Simulation summary

| Crystal | Symmetry | Theory | Remark | Result | measured |
|---|---|---|---|---|---|
| AuYb4LiO8 | Cmmm | r²SCAN | - | calculated minimum direct band gap 0.57 eV; calculated band gap in the presence of spin-orbit coupling 0.49 eV | - |
| Ba2NpAmO6 | Fm-3m | HSE | - | calculated minimum direct band gap 2.40 eV | - |
| Ca4SnSe5 | C2/m | GW (G0W0 from r2SCAN) | - | calculated minimum direct band gap 3.37 eV; Z_VBM 0.78; quasi-particle pole strength at the conduction band bottom 0.80; calculated band gap in the presence of spin-orbit coupling 3.21 eV; calculated minimum direct band gap with spin-orbit coupling 3.31 eV | Sn0.2Ca0.8Se (alloy, Fm-3m): band gap 2.0 eV (film) |
| UHSeS | R3m | HSE | - | calculated minimum direct band gap 1.90 eV | - |
| NpEr2K2Se6 | C2/m | HSE | 4f levels left out | calculated minimum direct band gap 2.54 eV | - |
| InPbTlCl6 | P312 | HSE | - | calculated minimum direct band gap 4.12 eV; calculated band gap in the presence of spin-orbit coupling 3.83 eV; calculated minimum direct band gap with spin-orbit coupling 3.96 eV | - |
| RbYS2O8 | P-3 | HSE | - | calculated minimum direct band gap 7.63 eV; calculated band gap in the presence of spin-orbit coupling 7.62 eV | - |
| Na2CuHgF6 | P21/c | r²SCAN | - | calculated minimum direct band gap 1.93 eV; calculated band gap in the presence of spin-orbit coupling 1.82 eV | - |
| zinc(II) chloride (ZnCl2) | P42/nmc | HSE | - | calculated minimum direct band gap 5.40 eV; calculated band gap in the presence of spin-orbit coupling 5.37 eV | - |
| Li4GeRuO6 | C2 | HSE | - | calculated minimum direct band gap 1.78 eV | - |
| NiCdIO6 | P-31c | HSE | - | calculated minimum direct band gap 2.50 eV; calculated band gap in the presence of spin-orbit coupling 2.34 eV | - |
| VLi2P2O7 | P-1 | HSE | - | calculated minimum direct band gap 4.31 eV | - |
| CdTlKCl6 | P312 | HSE | - | calculated minimum direct band gap 3.69 eV; calculated band gap in the presence of spin-orbit coupling 3.61 eV; calculated minimum direct band gap with spin-orbit coupling 3.67 eV | - |
| Au2GeS3 | Cmc21 | HSE | - | calculated minimum direct band gap 2.04 eV; calculated band gap in the presence of spin-orbit coupling 1.54 eV; calculated minimum direct band gap with spin-orbit coupling 1.94 eV | - |
| V3Y2O9 | P21 | r2SCAN+U | - | calculated minimum direct band gap 0.66 eV | - |
| CdMn2O4 | I41/amd | GW (G0W0 from r2SCAN) | - | calculated minimum direct band gap 2.47 eV; calculated band gap in the presence of spin-orbit coupling 2.33 eV; Z_VBM 0.70; quasi-particle pole strength at the conduction band bottom 0.70 | - |
| Pu2SeF4 | R-3m | r2SCAN+U | - | calculated minimum direct band gap 1.54 eV; calculated band gap in the presence of spin-orbit coupling 1.42 eV | - |
| Rb4OBr2 | I4/mmm | GW (G0W0 from r2SCAN) | - | calculated minimum direct band gap 2.56 eV; Z_VBM 0.73; quasi-particle pole strength at the conduction band bottom 0.86; calculated band gap in the presence of spin-orbit coupling 2.55 eV; calculated minimum direct band gap with spin-orbit coupling 2.55 eV | - |
| silicon(IV) oxide (SiO2) | C2/c | r²SCAN | - | calculated minimum direct band gap 6.60 eV | SiO2 (P42/mnm): optical gap 8.75 eV (single crystal, 290 K, optical absorption threshold) |
| InY3S6 | Pnnm | HSE | - | calculated minimum direct band gap 1.86 eV; calculated band gap in the presence of spin-orbit coupling 1.86 eV | - |
| U2O2Te | I4/mmm | HSE | - | calculated minimum direct band gap 0.69 eV | - |
| ReNaRb2O4 | I-4 | HSE | - | calculated minimum direct band gap 3.14 eV; calculated band gap in the presence of spin-orbit coupling 2.92 eV; calculated minimum direct band gap with spin-orbit coupling 3.12 eV | - |
| Cr2Mn3Ca2Ba7O20 | C2/m | HSE | - | calculated minimum direct band gap 2.23 eV | - |
| Zn2CdMgSe4 | I-42m | GW (G0W0 from r2SCAN) | - | calculated minimum direct band gap 2.82 eV; Z_VBM 0.78; quasi-particle pole strength at the conduction band bottom 0.81; calculated band gap in the presence of spin-orbit coupling 2.70 eV; calculated minimum direct band gap with spin-orbit coupling 2.70 eV | - |